Simulation summary

DFT-r2SCAN gives tetragonal LaAgTe (P4/nmm, tetragonal) (-0.75% uniaxial strain along [100]) a volume of 29.7 Å³/atom.
PET-OMAD-S (machine-learned potential) gives triclinic Ag2TlGaSSe3 (P1, triclinic) a volume of 25.4 Å³/atom.
DFT-r2SCAN gives tetragonal Cs2PbF2At2 (I4/mmm, tetragonal) (at 1.5 GPa) a volume of 33.3 Å³/atom.
MS-B86bl predicts that tetragonal YCuInAl4 (P4/mmm, tetragonal) has a volume of 19.1 Å³/atom.
rVV10 predicts that rhombohedral Sc2SiGeSe6 (R3, rhombohedral) (-1.5% biaxial strain in the (0001) plane) has a volume of 24.7 Å³/atom.
HSE06+D3(BJ) predicts that trigonal Sn3Se4Te2 (P3m1, trigonal) (at 1 GPa) has a volume of 25.7 Å³/atom.
DFT-r2SCAN predicts that hexagonal ordered ScTe0.5S0.5 (P6_3/mmc, hexagonal) has a volume of 21.0 Å³/atom.
DFT-r2SCAN gives hexagonal WTaTiC3 (P-6, hexagonal) a volume of 10.9 Å³/atom.
DFT-PBEsol predicts that Mo3N2 (R-3m) has a volume of 11.0 Å³/atom.
BEEF-vdW predicts that tetragonal YMn2Ga2 (I4/mmm, tetragonal) (remark: not the ground state) has a volume of 17.7 Å³/atom.
DFT-r2SCAN predicts that tetragonal Ag3PS4 (I-42m, tetragonal) has a volume of 21.7 Å³/atom. Experimentally, Ag3PS4 (Pmn21) has a volume of 21.32 Å³/atom (diffraction).
SG4 gives monoclinic LuScIn4S8 (C2/m, monoclinic) a volume of 23.3 Å³/atom.